Within PBEsol, a 2D sheet of MoWS4 is found to have an electron affinity χ of 4.17 eV.
A 2D sheet of 2H-tungsten ditelluride in P6_3/mmc, No. 194 (2-layer-thick film) was studied in PBE+rVV10L, where its electron affinity χ equals 3.66 eV.
The (110) surface plane of zinc-blende magnesium selenide (d_slab = 6.3 Å) was studied in HSE06@PBE, where its electron affinity χ equals 3.06 eV.
Within PBE+D3, the (100) surface of Si5C in I-4m2 (5.3 Å film, hydrogen-capped) is found to have an electron affinity χ of 3.71 eV.
Experiment gives Cu2O (cuprite, Pn-3m) an electron affinity of 3.1 eV (300 K, approximate). The (111) surface of Cu2O in Pn-3m (7.3 Å film) was studied in LDA, where its electron affinity χ equals 4.69 eV.
Within PBE+D3(BJ), a 2D sheet of monoclinic SnHfS4 in C2/m, No. 12 (2-layer-thick film) is found to have an electron affinity χ of 6.20 eV.
The (001) surface plane of monoclinic HfZrO4 (HZO) in P2_1, No. 4 (d_slab = 5.2 Å) was studied in WC, where its electron affinity χ equals 0.96 eV.
Within HSE06, the (100) surface plane of orthorhombic AlIn2Sb2As in Imm2, No. 44 (d_slab = 4.4 Å) is found to have an electron affinity χ of 3.45 eV.
The (110) surface of HfTiNi2Sn2 in Pmn21 (3.8 Å film) was studied in PBE, where its electron affinity χ equals 4.12 eV.
Within PBE, the (11-20) surface plane of trigonal In3PAsSb in P3m1, No. 156 (d_slab = 6.5 Å) is found to have an electron affinity χ of 4.37 eV.
Within r2SCAN+D3(BJ)-ATM, the (001) surface plane of monoclinic AlTaO4 (aluminum tantalate) in C2/m, No. 12 (d_slab = 6.1 Å) is found to have an electron affinity χ of 2.26 eV.
Within LDA, the (010) surface plane of monoclinic Al2GaInN4 in Cm, No. 8 (d_slab = 8.1 Å) is found to have an electron affinity χ of 4.30 eV.
Within PBEsol, the (100) surface plane of orthorhombic Ga2InN3 in Cmc2_1, No. 36 (d_slab = 5.0 Å) is found to have an electron affinity χ of 4.82 eV.
The (010) surface of ScCu3In2O6 in C2/m (9.8 Å film) was studied in PBEsol, where its electron affinity χ equals 3.79 eV.
Within PBE, the (11-20) surface plane of trigonal Al2CaSi2 in P-3m1, No. 164 (d_slab = 8.3 Å) is found to have an electron affinity χ of 3.48 eV.
As measured, GeSe (Pnma) has an electron affinity of 4.27 eV (ionisation energy less the band gap). Within LDA, a sheet of α-GeSe in Pnma (4 layers) is found to have an electron affinity χ of 4.00 eV.
Within PBE, the (010) surface plane of orthorhombic Nb2AsP in Imm2, No. 44 (d_slab = 3.4 Å) is found to have an electron affinity χ of 4.83 eV.
Within rev-vdW-DF2, a 2D sheet of monoclinic BiSbTe3 in C2/m, No. 12 (2-layer-thick film) is found to have an electron affinity χ of 4.58 eV.
Within r2SCAN, a 2D sheet of Si4H is found to have an electron affinity χ of 3.73 eV.
The (10-10) surface plane of lonsdaleite germanium (13.9 Å film with H-terminated surfaces) was studied in PBE, where its electron affinity χ equals 3.73 eV.
Within PBE, the (11-20) surface plane of CuPt-ordered GaInSb2 in R3m, No. 160 (d_slab = 9.1 Å) is found to have an electron affinity χ of 3.95 eV.
The (100) surface plane of tetragonal Li3Cl2I in I4/mmm, No. 139 (d_slab = 9.7 Å) was studied in LDA (remark: doubtful: the cell's symmetry or starting geometry may have kept it from a lower structure), where its electron affinity χ equals 2.20 eV.
As measured, ZrO2 (phase not stated) has an electron affinity of 2.4 eV. Within HSE06, the (110) surface plane of anatase-type zirconia (d_slab = 7.1 Å) is found to have an electron affinity χ of 2.17 eV.
Within PBEsol, the (0001) surface of GaAlO3 in R-3 (13.3 Å film) is found to have an electron affinity χ of 2.90 eV.